## tetragonal Ti₂V₂Au [I4/mmm, #139]
LAK results
formation energy: -0.17 eV per atom

## monoclinic Ag₂ZnGeSe₂S₂ [C2, #5]
hybrid DFT (HSE06) results
hole mass (harmonic mean over directions): 0.378 m_e
energy of mixing from Ag2ZnGeS4 and Ag2ZnGeSe4 in the I-42m structure: 2.477 meV/atom

## RbCdYBr5Cl [P1]
DFT-LDA results
remark: doubtful: it includes the strain energy of another functional's geometry
energy of mixing from RbCdYBr6 and RbCdYCl6 in the P312 structure: -0.995 meV/atom

## cubic TaRuCu₄ [F4̄3m, #216]
hybrid DFT (HSE06) results
remark: without LO-TO splitting
highest zone-center phonon frequency: 389 cm⁻¹

## hexagonal MgHfAu₂Si₂ [P6̄m2, #187]
DFT (PBEsol) results
lowest optical phonon at the zone centre (negative if imaginary): 82.08 cm⁻¹

## tetragonal MoSn₂ [I4/mcm, #140]
hybrid DFT (HSE06) results
calculated band gap: 0.00 eV

## rock-salt CdS [Fm-3m], +2% biaxial strain in the (111) plane
hybrid DFT (HSE06) results
calculated band gap: 1.15 eV
measured: unstrained CdS (P63mc): band gap 2.4 eV (bulk)

## orthorhombic SnS [Cmc2₁, #36], under biaxial strain of -4.5% in the (001) plane, other dimensions fixed
DFT-LDA results
calculated smallest direct gap: 0.816 eV
measured: unstrained SnS (alpha-SnS, orthorhombic Pnma): smallest direct gap 1.39 eV (single crystal, 27 K, spectroscopic ellipsometry)

## triclinic Zn₄SiGe₃N₈ [P1, #1]
PET-MAD-S 1.6 (machine-learned potential) results
shear modulus (Hill average): 107.7 GPa
Young's modulus (Hill average): 270.5 GPa
highest zone-centre vibration of the computed cell: 834.2 cm⁻¹
energy of mixing from ZnSiN2 and ZnGeN2 in the Pna21 structure: 4.742 meV/atom
Poisson's ratio (Hill average): 0.256
longitudinal speed of sound in a polycrystal: 7.520 km/s

## Hf2TiN [P63/mmc]
DFT (r2SCAN) results
density: 10.75 g/cm³
mean distance to the nearest neighbour: 2.448 Å
lattice constant a: 3.156 Å
lattice constant c: 15.00 Å
mean distance from the Ti site to its 12 nearest neighbours: 3.095 Å

## orthorhombic GeSn₃Te₃Se [Amm2, #38]
hybrid DFT (HSE06) results
remark: doubtful: the gap is so narrow that the bands may be inverted
mean electron effective mass: 0.11 electron masses

## tetragonal YCo₂BSi [I4mm, #107]
PBEsol+DMFT results
largest lasting moment of a d shell in the paramagnet: 0.051 μB
largest instantaneous moment of a d shell: 1.400 μB
mass enhancement of the quasiparticles: 1.182

## tetragonal Ir₄PdPt₃ [I4/mmm, #139]
hybrid DFT (HSE06) results
volume: 14.5 Å³ per atom

## tetragonal Ti₂PdSb₃ [P4̄m2, #115], at the lattice parameters of Hf₂PdSb₃
DFT (PBEsol) results
density of states within about 0.2 eV of the Fermi level: 0.797 states/eV per atom

## LaMn2Al2C [P4/mmm]
PBEsol+SOC results
largest orbital moment on one atom, in size: 0.013 μB

## orthorhombic CdMnTe₂ [Pmm2, #25]
DFT (PBEsol) results
remark: not the ground state
formation energy: -0.12 eV per atom

## trigonal Cd₃ZnS₂Te₂ [P3m1, #156]
TASK results
calculated smallest direct gap: 1.411 eV

## orthorhombic LaGeN₂F [Cmcm, #63], ε_[100] = -1.6%, uniaxial
DFT (PBEsol) results
remark: without LO-TO splitting
highest zone-center phonon frequency: 956 cm⁻¹

## In2At3 [I41/amd]
DFT-LDA results
formation energy: -0.41 eV per atom

## L12 CrPd₃
OFR2 results
volume: 14.4 Å³ per atom

## LiMn3S4F2 [P-3m1]
MS-B86bl results
density of states within about 0.2 eV of the Fermi level: 0.298 states/eV per atom
spin polarisation near the Fermi level: 73.03 %
largest spin moment on one atom: 4.293 μB

## monoclinic Ta₂SiGe [P2/m, #10]
hybrid DFT (HSE06) results
transverse speed of sound in a polycrystal: 2.825 km/s
elastic Debye temperature: 371.0 K

## monoclinic RuAl₇ [P2/m, #10]
hybrid DFT (HSE06) results
density of states within about 0.2 eV of the Fermi level: 0.342 states/eV per atom

## hexagonal SrPdMg [P6̄m2, #187]
vdW-DF3-opt1 results
density of states within about 0.2 eV of the Fermi level: 0.433 states/eV per atom
mean Fermi velocity: 6.404 10⁵ m/s

## L12 TiCo₃ [Pm3̄m, #221], -2.4% isotropic strain within the (110) plane
WC results
largest spin moment on one atom: 0.321 μB

## monoclinic Sn₂Ge₂S₃Se [Cm, #8], +2% isotropic strain within the (001) plane
hybrid DFT (HSE06) results
calculated smallest direct gap: 0.266 eV

## rhombohedral Ca₃Zn₃BiSb₂H₃ [R3, #146]
DFT (r2SCAN) results
formation energy: -0.60 eV per atom

## tetragonal HfZrSn [I4mm, #107]
PET-OMat-S (machine-learned potential) results
volume: 22.3 Å³ per atom

## B2PBi [R3m]
PET-OMAD-S (machine-learned potential) results
elastic constant C44: 57.49 GPa
Poisson's ratio (Hill average): 0.262
longitudinal speed of sound in a polycrystal: 5.400 km/s
transverse speed of sound in a polycrystal: 3.066 km/s
elastic Debye temperature: 406.7 K

## Ru2AgCu3 [Amm2], at 1.5 GPa
DFT (PBEsol) results
volume: 13.1 Å³ per atom

## monoclinic Sc₂B₂O₄SeS [Cm, #8]
DFT (r2SCAN) results
mean distance from the Sc site to its first shell of neighbours: 2.471 Å

## monoclinic HgNO₂ [P2₁/c, #14], external pressure of 1.5 GPa
DD-RSH-CAM+SOC results
calculated smallest direct gap: 4.399 eV